Compound  Space group  Case  Theory  Remark  Static relative permittivity  experimental value
ordered MgS0.25Se0.75  P-6m2, no. 187  -  r2SCAN meta-GGA  -  16.8  -
Mg2TiSiO6  R3, no. 146  at 9 GPa  GGA-PBE  -  13.1  -
CdZnSSe  Pmc21, no. 26  -  GGA-PBEsol  doubtful  10.1  -
Ga2Al3P5  C2  -  GGA-PBEsol  -  11.3  -
elpasolite Cs2LiYCl6  -  -  GGA-PBE  -  14.7  -
3C-AlN  -  -2% (111) biaxial strain  GGA-PBE  -  8.3  AlN (F-43m): static permittivity = 8.07 (film, from the ellipsometric dielectric function)
ilmenite-type LiAsO3  R-3, no. 148  -  r2SCAN meta-GGA  -  10.1  -
cubic HfO2  Fm-3m, no. 225  at 4 GPa  GGA-PBEsol  -  33.0  HfO2 (Fm-3m) at ambient pressure: static permittivity = 22 (single crystal, 298 K, stabilized with 15% yttria)
Sc2PbSnO6  R-3, no. 148  -  GGA-PBE  -  21.3  -
CaPbF4  R-3m, no. 166  -  GGA-PBEsol  -  15.4  -
Li4SiO4  Cmcm, no. 63  -  GGA-PBEsol  -  6.9  -
rock-salt ZnO  Fm-3m  -  GGA-PBE  -  30.3  ZnO (wurtzite, P63mc): static permittivity = 8.2 (clamped (constant strain), infrared reflectivity)
ferroelectric LiNbO3  -  uniaxially strained by -1% along [1-100]  GGA-PBEsol  -  37.9  unstrained LiNbO3 (R3c): static permittivity = 28 (single crystal, along polar axis)
rocksalt SrSe  -  -  GGA-PBEsol  -  11.4  static permittivity = 8.5
VCoSi  F-43m  +3% biaxial strain in the (001) plane  r2SCAN meta-GGA  doubtful  42.0  -
YGaAl2N4  Pm, no. 6  -  GGA-PBEsol  -  11.1  -
Cs4ZnCl6  Im-3m, no. 229  at 1.5 GPa  GGA-PBEsol  -  5.3  -
ordered Ta0.5Nb0.5N  Imm2, no. 44  -  GGA-PBEsol  doubtful  25.2  -
rocksalt MgSe  Fm-3m, no. 225  -  r2SCAN+D3(BJ)-ATM  -  16.0  -
InVO4-V  -  -  GGA-PBEsol  -  31.5  -
3R-MoS2  R3m  at 1.5 GPa  PBE+D3(BJ)  -  13.8  MoS2 (2H, P63/mmc) at ambient pressure: static permittivity = 6.28 (single crystal, along c, 298 K, derived from single-oscillator fit, infrared reflectance)
Al4As3P  P-43m  -  GGA-PBEsol  doubtful  11.3  -
GeSi5N8  R-3m  -  GGA-PBEsol  -  13.3  -
PbLaAlO4  I4mm, no. 107  -  GGA-PBEsol  -  48.1  -